Computed values

Formula & Symmetry & System & expt. & Method & Computed E$_{gap}$ [eV] \\
\hline
rhombohedral Si$_{7}$C$_{3}$ & No. 160 & - & - & BLYP & 0.0 \\
TaVCSi & R3m & +2.25% biaxial strain in the (0001) plane & - & LDA (VWN) & 0.0 \\
bromargyrite (AgBr) & - & at 3 GPa & AgBr (Fm-3m) at ambient pressure: band gap 2.7 eV (indirect) & LAK & 1.7 \\
hexagonal Na$_{6}$PBi & No. 187 & - & - & LDA & 0.0 \\
monoclinic BaS$_{2}$ & No. 15 & +3% equibiaxial strain in (001), other strain components zero & BaS2 (C2/c): band gap 2.7 eV (film, 295 K, optical transmission) & HSE06@PBE & 2.7 \\
orthorhombic Si$_{2}$GeO$_{6}$ & No. 21 & +2% equibiaxial strain in (100), other strain components zero & - & HSE06@PBE & 6.2 \\
tetragonal Y$_{2}$Ga$_{3}$N$_{5}$ & No. 139 & in the Y$_{2}$Sc$_{3}$N$_{5}$ lattice & - & r2SCAN & 0.8 \\
orthorhombic YCrO$_{3}$ & - & in the ferromagnetic phase & - & PBE & 1.1 \\
BiF5 & P63/mmc & - & - & rev-vdW-DF2 & 2.0 \\
hexagonal CoAg & No. 187 & AFM stacking of FM (10-10) layers & - & PBEsol & 0.0 \\
orthorhombic CuGaSSe & No. 25 & biaxial ε$_{∥}$ = +1%, (001) plane & unstrained CuGaSSe (I-42d): optical gap 1.92 eV (temperature not clearly stated, probably 77 K, absorption) & PBE+D3 & 0.0 \\
trigonal NbTaS$_{2}$Se$_{2}$ & No. 156 & - & - & PBE & 0.0 \\